DFT results

Calculations on Na2PtH4 (space group I4/mmm) with DFT (PBEsol) yield a C33 of 49.20 GPa, a C44 of 10.42 GPa, a ν_VRH of 0.277, a polycrystalline longitudinal elastic wave velocity vl of 3.082 km s⁻¹, a polycrystalline transverse sound velocity of 1.713 km s⁻¹ and a Debye temperature from elastic constants of 243.3 K.
Calculations on simple cubic Sn (at 0.5 GPa) with WC+SOC yield an electronic density of states near the Fermi level (within about 0.4 eV) of 0.571 states/eV per atom.
Calculations on Ba3WO6 (space group R-3, #148) (-0.8% biaxial strain in the (0001) plane) with DFT (r2SCAN) yield a mean atomic volume of 18 A^3/atom.
Calculations on a two-dimensional (2D) nanosheet of ordered Zr0.5Ti0.5S3 with DFT (PBE) (remark: doubtful) yield an EA of 5.1 eV.
With CHGNet 0.3.0 (machine-learned potential), we obtain for NbMoC2 (space group Pmm2) (+1% biaxial strain in the (001) plane) a total energy per atom referenced to zero strain of 2.586 meV/atom and an avg. in-plane stress (+ = tension) of 3.526 GPa.
With MACE-MPA-0 (machine-learned potential), we obtain for PtGeSeTe (space group R3m) a ΔHf of -0.1 eV/atom.
With DFT (PBE), we obtain for ordered AlP0.375As0.625 (space group Cm, #8) (Cm order with 54% unlike pairs) a ΔHf of -0.5 eV/atom.
With DFT (PBEsol), we obtain for a two-dimensional (2D) nanosheet of CoCrCl6 (+4% uniaxial strain along a shortest lattice vector, other dimensions held) a magnetization M of 0.4 μB per atom.
With DFT (PBEsol), we obtain for Ga2CO (space group P3m1, #156) a mean atomic volume of 12 A^3/atom.
Calculations on ordered Sn0.1Si0.4Ge0.5 (space group I-4, #82) (+0.8% uniaxial strain along [001]) with DFT (r2SCAN) yield a mean atomic volume of 23 A^3/atom.
Calculations on wurtzite CdS (space group P63mc) with DFT (PBE) yield a Hill-averaged shear modulus GH of 17.50 GPa, a modulus of elasticity (Hill average) of 47.37 GPa, a C11 of 78.87 GPa, a C12 of 45.05 GPa and a C13 of 37.71 GPa. In the lab, CdS (P63mc) shows a shear modulus of 15 GPa, a Young's modulus of 42 GPa (hexagonal, polycrystal, 293 K), a C11 of 83.1 GPa (greenockite, single crystal, 298 K, constant electric field), a C12 of 58.1 GPa (hexagonal, single crystal, constant electric field) and a C13 of 47.3 GPa.
With PET-OMat-S (machine-learned potential), we obtain for ReNiP (space group Pnma, #62) a bulk modulus K of 253 GPa.
With DFT (PBEsol), we obtain for RuCuAl4 (space group P21/m) a lattice constant a of 4.119 angstrom, a length of lattice vector b of 5.613 angstrom, a unit-cell edge length c of 8.272 angstrom, a ρ of 4.741 g/cm3, an average nearest-neighbour interatomic distance of 2.480 angstrom and a conventional unit-cell parameter β of 93.46 deg.
Calculations on Cd2VO4 (space group P4_322, #95) with DFT (r2SCAN) yield a largest local spin magnetic moment μ_spin of 1.000 μB.
Calculations on ZrCu2Ag (space group Fm-3m, #225) with MACE-MPA-0 (machine-learned potential) yield a polycrystalline longitudinal elastic wave velocity vl of 4.412 km s⁻¹, a polycrystalline transverse sound velocity of 2.120 km s⁻¹ and a Debye temperature from elastic constants of 281.1 K.
Calculations on CoNiPBr (space group P3m1, #156) with DFT (PBE) yield a ΔHf of 0.0 eV/atom.
Calculations on β-tridymite SiO2 (space group P63/mmc) (+2.4% biaxial strain in the (0001) plane) with DFT (PBEsol) yield a CBM effective mass of 0.57 m₀. Experimentally, SiO2 (amorphous) has an electron mass of 0.5 m_e (film, tunnelling effective mass, thermally grown thin oxide, Fowler-Nordheim tunnelling).
Calculations on CsBMo2O8 (space group P-3m1) with DFT (PBEsol) yield a ρ of 3.906 g/cm3, an average nearest-neighbour interatomic distance of 1.823 angstrom, a lattice constant a of 5.296 angstrom, a unit-cell edge length c of 8.115 angstrom and a ⟨d⟩ from the B site to its 6 NNs of 1.682 angstrom.
Calculations on ordered In0.5Ga0.5AlO3 (space group Cm, #8) with DFT (r2SCAN) yield a hole effective mass (harmonic mean over directions) of 3.294 m₀.
With hybrid DFT (HSE06), we obtain for Bi4PO4I (space group C2/m, #12) a computed Eg^dir of 1.010 eV.
Calculations on ordered AgTa0.5Nb0.5O3 (space group R3, #146) with DFT (PBE) yield a CBM effective mass of 0.61 m₀.
With PW91, we obtain for Mo3Fe3Sn2 (space group R-3m, #166) an electronic density of states near the Fermi level (within about 0.2 eV) of 0.778 states/eV per atom, a spin polarization ratio near the Fermi energy of 20.81 % and a largest local spin magnetic moment μ_spin of 2.253 μB.
With RPBE, we obtain for GaN (remark: without LO-TO splitting) a highest Γ-point phonon frequency of 638 cm-1. When it is measured, the highest zone-centre phonon is 692 cm⁻¹ (300 K, inelastic x-ray scattering).
With DFT (PBE), we obtain for NaPtInPb (space group F-43m, #216) a mean atomic volume of 22 A^3/atom.